Computed values

With mBEEF, we obtain for a (100) surface slab of ZrAgAl (about 11 Å thick, with Pd for the outermost Ag) a work function of 3.83 eV.
With r2SCAN+D3(BJ), we obtain for a 2D slab of hexagonal VSe2 (vanadium diselenide) (space group P63/mmc, #194) (4 layers) (remark: doubtful) a work function of 5.36 eV. Measurements on VSe2 (P-3m1) find a work function of 5 eV (film, 1 layer, 300 K, synchrotron photoemission).
Calculations on the monoclinic Y4CuIn (110) surface (space group P21/m, #11) (8.3 Å film) with HSE06 hybrid DFT (remark: doubtful: the cells may differ in a second way, such as a distortion that only some of them made, so their differences needn't come from the stated change) yield a work function of 3.28 eV.
Calculations on the tetragonal SrMnNiAs2 (100) surface (space group I-4m2, #119) (6.0 Å film) with DFT (PBEsol) yield a work function of 3.80 eV.